Formula & Space group & System & Method & Remark & Result & lab value \\
\hline
orthorhombic ZnSb & Pbca & on the r2SCAN structure & HSE06 with spin-orbit coupling & - & computed band gap 0.6 eV & band gap 0.5 eV \\
gamma-nickel & - & - & r²SCAN0 & in its own antiferromagnetic order & magnetic moment 0.0 μ_B/atom & saturation moment per atom 0.6 μB (bulk) \\
alpha-Sr3(PO4)2 & R-3m & - & rev-vdW-DF2 & - & C$_{33}$ 199 GPa; C$_{44}$ 46.4 GPa; C$_{66}$ 46.1 GPa & - \\
gadolinium calcium oxyborate & Cm & - & LDA & - & static dielectric constant 11 & static permittivity 10.5 (along a, free permittivity ε11) \\